Ge5Si [C2/m, No. 12], point defect As(Si), substituted fraction x = 1/6 by HSE06 hybrid DFT => theoretical widest DOS gap near the Fermi level EF 0.712 eV, theoretical highest occupied to lowest unoccupied eigenvalue gap 0.000 eV
In5GaN6 [P2] by HSE06 hybrid DFT => theoretical widest DOS gap near the Fermi level EF 0.792 eV, theoretical highest occupied to lowest unoccupied eigenvalue gap 0.792 eV
InVO4-I by evGW@r2SCAN => theoretical widest DOS gap near the Fermi level EF 6.058 eV, theoretical highest occupied to lowest unoccupied eigenvalue gap 6.058 eV
KB2TaO6 [Pmn21, No. 31] by DFT (PBEsol) => theoretical widest DOS gap near the Fermi level EF 3.673 eV, theoretical highest occupied to lowest unoccupied eigenvalue gap 3.673 eV
alpha-Y2Si2O7 by PBE0 => theoretical widest DOS gap near the Fermi level EF 7.311 eV, theoretical highest occupied to lowest unoccupied eigenvalue gap 7.311 eV
strontium yttrium silver selenide (SrYAgSe3) [P21/m, No. 11], point defect Ag(Sr)×, supercell of 24 atoms by DFT-LDA => theoretical widest DOS gap near the Fermi level EF 0.815 eV, theoretical highest occupied to lowest unoccupied eigenvalue gap 0.000 eV
Pb2CdS2Se [P1, No. 1], point defect Te(Se), substituted fraction x = 1/5 by HSE06 hybrid DFT => theoretical widest DOS gap near the Fermi level EF 1.528 eV, theoretical highest occupied to lowest unoccupied eigenvalue gap 1.528 eV
K2PbSeTe [P21/m], neutral Pb vacancy, 40-atom cell by DFT (PBEsol) (remark: doubtful: the moment doesn't fit the electron count, so bands are partly filled on this k-mesh) => theoretical widest DOS gap near the Fermi level EF 1.332 eV, theoretical highest occupied to lowest unoccupied eigenvalue gap 0.000 eV
hexagonal GeSb4Te7 by PBE0 => theoretical widest DOS gap near the Fermi level EF 0.928 eV, theoretical highest occupied to lowest unoccupied eigenvalue gap 0.928 eV [observed: GeSb4Te7 (amorphous): optical gap 0.5 eV (film, optical transmission)]
ordered TiPtGe0.25Si0.75 [R3m, No. 160], point defect Vac(Si)× (site 3 of 3), supercell of 36 atoms by DFT (PBEsol) (remark: doubtful: the moment doesn't fit the electron count, so bands are partly filled on this k-mesh) => theoretical widest DOS gap near the Fermi level EF 0.263 eV, theoretical highest occupied to lowest unoccupied eigenvalue gap 0.000 eV
scandium tin oxide (Sc7SnO12) [P1, No. 1], closely spaced impurity pair by r2SCAN meta-GGA => theoretical widest DOS gap near the Fermi level EF 2.484 eV, theoretical highest occupied to lowest unoccupied eigenvalue gap 1.817 eV
AgTeO3 [P21/m, No. 11], point defect Hg(Ag) (6-fold site), substituted fraction x = 1/8 by HSE06 hybrid DFT => theoretical widest DOS gap near the Fermi level EF 1.860 eV, theoretical highest occupied to lowest unoccupied eigenvalue gap 0.000 eV
cesium lanthanum telluride (CsLaTe2) [R-3m, No. 166], point defect Vac(Te)×, supercell of 28 atoms by r2SCAN meta-GGA (remark: doubtful: the moment doesn't fit the electron count, so bands are partly filled on this k-mesh) => theoretical widest DOS gap near the Fermi level EF 1.502 eV, theoretical highest occupied to lowest unoccupied eigenvalue gap 0.000 eV
La3SeO3 [R-3, No. 148] by HSE06 hybrid DFT => theoretical widest DOS gap near the Fermi level EF 2.700 eV, theoretical highest occupied to lowest unoccupied eigenvalue gap 0.727 eV
post-titanite CaGe2O5 by SOGGA11-X => theoretical widest DOS gap near the Fermi level EF 7.011 eV, theoretical highest occupied to lowest unoccupied eigenvalue gap 7.011 eV
francium chromium selenide (FrCrSe2) [R3m, No. 160], point defect P(Se) (site 1 of 2), substituted fraction x = 1/14 by r2SCAN meta-GGA => theoretical widest DOS gap near the Fermi level EF 0.449 eV, theoretical highest occupied to lowest unoccupied eigenvalue gap 0.395 eV
Sr3Sc4O9 [R3] by RS-DDH => theoretical widest DOS gap near the Fermi level EF 5.795 eV, theoretical highest occupied to lowest unoccupied eigenvalue gap 5.795 eV
ordered Ga0.75Al0.25Sb [P-4m2, No. 115], point defect Ga(i)×, supercell of 32 atoms by r2SCAN meta-GGA => theoretical widest DOS gap near the Fermi level EF 0.625 eV, theoretical highest occupied to lowest unoccupied eigenvalue gap 0.000 eV
Mg3Pb5S8 [Amm2], Be substituting for Mg (site 1 of 2), 1 in 6 by DSH => theoretical widest DOS gap near the Fermi level EF 2.081 eV, theoretical highest occupied to lowest unoccupied eigenvalue gap 2.081 eV
Mg2SiO4 [Cmc21, No. 36], point defect Re(Si), substituted fraction x = 1/6 by DFT (PBEsol) (remark: doubtful) => theoretical widest DOS gap near the Fermi level EF 1.127 eV [observed: undoped Mg2SiO4 (forsterite, Pnma): band gap 7.8 eV]
ordered GaP0.5As0.5 [R3, No. 146] by HSE06 hybrid DFT => theoretical widest DOS gap near the Fermi level EF 0.504 eV, theoretical highest occupied to lowest unoccupied eigenvalue gap 0.504 eV [observed: GaP0.5As0.5 (alloy, F-43m): band gap 2.05 eV]
Ag2CdSiSSe3 [Cm, No. 8] by r2SCAN+D4 => theoretical widest DOS gap near the Fermi level EF 0.928 eV, theoretical highest occupied to lowest unoccupied eigenvalue gap 0.928 eV
ordered WSe1.5Te0.5 [P-6m2, No. 187], point defect Te(Se)× (site 1 of 3), supercell of 36 atoms by HSE06 hybrid DFT => theoretical widest DOS gap near the Fermi level EF 1.162 eV, theoretical highest occupied to lowest unoccupied eigenvalue gap 1.162 eV
Ga2Al3BN6 [R3, No. 146], point defect Vac(B)×, supercell of 48 atoms by r2SCAN+D4 => theoretical widest DOS gap near the Fermi level EF 2.861 eV, theoretical highest occupied to lowest unoccupied eigenvalue gap 0.772 eV
Cs6Tl3Ti3Br16Cl2 [Cm], middle pair by HSE06 hybrid DFT (remark: doubtful) => theoretical widest DOS gap near the Fermi level EF 2.630 eV
Ag2CdSiS2Se2 [Fmm2], O substituting for S, 1 in 8 by mBEEF => theoretical widest DOS gap near the Fermi level EF 0.834 eV, theoretical highest occupied to lowest unoccupied eigenvalue gap 0.834 eV
NiAs-type MgTe [P63/mmc] by PBEsol+SOC => theoretical widest DOS gap near the Fermi level EF 0.579 eV, theoretical highest occupied to lowest unoccupied eigenvalue gap 0.579 eV [observed: MgTe (F-43m): band gap 3.5 eV (quoted in the Experimental column of Table 1)]
scandium gallium aluminum nitride (Sc3GaAl2N6) [Pm, No. 6], point defect Vac(Sc)× (site 1 of 3), supercell of 24 atoms by r2SCAN meta-GGA (remark: doubtful: the moment doesn't fit the electron count, so bands are partly filled on this k-mesh) => theoretical widest DOS gap near the Fermi level EF 1.572 eV, theoretical highest occupied to lowest unoccupied eigenvalue gap 0.000 eV
CdHg3Se3Te [R3m] by PBE0-1/3 => theoretical widest DOS gap near the Fermi level EF 0.820 eV, theoretical highest occupied to lowest unoccupied eigenvalue gap 0.820 eV
PdGeS2Se [C2/m, No. 12], point defect Te(S) (2-fold site), substituted fraction x = 1/12 by HSE06 hybrid DFT => theoretical widest DOS gap near the Fermi level EF 1.806 eV, theoretical highest occupied to lowest unoccupied eigenvalue gap 1.806 eV
ordered K0.5Na0.5TlO [Cm, No. 8], point defect Pb(Tl) (site 1 of 2), substituted fraction x = 1/12 by HSE06 hybrid DFT => theoretical widest DOS gap near the Fermi level EF 1.586 eV, theoretical highest occupied to lowest unoccupied eigenvalue gap 0.000 eV
Cs2Pb2STe2 [C2/m, No. 12], point defect Vac(Pb)×, supercell of 28 atoms by PBE0 => theoretical widest DOS gap near the Fermi level EF 1.174 eV, theoretical highest occupied to lowest unoccupied eigenvalue gap 0.468 eV